* hexagonal In<sub>3</sub>CuAl<sub>3</sub>Ge<sub>2</sub> (P-62m, #189): DFT (PBEsol) bulk modulus K 69 GPa
* BaYSi4 (P6/mmm): DFT-LDA D(E) averaged from about 0.4 eV below to about 0.4 eV above E<sub>F</sub> 0.474 states/eV per atom
* orthorhombic Cr<sub>3</sub>Fe (Cmcm, #63): PBEsol+DMFT maximum long-time d-shell magnetic moment in the paramagnetic phase 0.955 Bohr magnetons, highest instantaneous on-site magnetic moment of the d electrons 2.010 Bohr magnetons, effective mass enhancement 1.818
* monoclinic Nb<sub>2</sub>NiBi (P2<sub>1</sub>/m, #11), biaxial ε<sub>∥</sub> = +1%, (010) plane: r2SCAN meta-GGA volume per atom 18.4 A^3/atom
* orthorhombic Cu<sub>2</sub>CoSiSe<sub>4</sub> (Pmn2<sub>1</sub>, #31): MACE-MPA-0 (machine-learned potential) (remark: not the ground state) lowest q = 0 optical phonon frequency ν<sub>opt</sub> (minus sign if imaginary) 46.57 cm-1
* YBiIn2O6 (P-6m2): HSE06 hybrid DFT unit cell dimension a 3.664 Å, c lattice constant 25.16 Å, D<sub>calc</sub> 7.078 g/cm3, average distance from each atom to its closest neighbor 2.160 Å
* cubic Ba<sub>4</sub>Al<sub>6</sub>O<sub>12</sub>Te (I-43m, #217): MACE-MPA-0 (machine-learned potential) bulk modulus K 82 GPa
* rhombohedral BiFeO3 (R3c), +1% biaxial strain in the (11-20) plane: DFT (PBEsol) volume per atom 12.2 A^3/atom [expt.: unstrained BiFeO3 (R3c): volume 12.40 Å³/atom (10 K, diffraction)]
* Ni3ZnO7 (R-3): revTPSS theoretical band gap 1.01 eV
* rhombohedral Ir<sub>4</sub>As<sub>4</sub>TeS<sub>3</sub> (R3, #146): r2SCAN meta-GGA formation energy from the elements -0.60 eV atom⁻¹
* monoclinic Li<sub>2</sub>PbGeS<sub>3</sub>Se (Cm, #8): r2SCAN meta-GGA conduction-band effective mass 0.40 m_0
* cubic Ca<sub>8</sub>Co (Fm-3m, #225): HSE06 hybrid DFT volume per atom 39.0 A^3/atom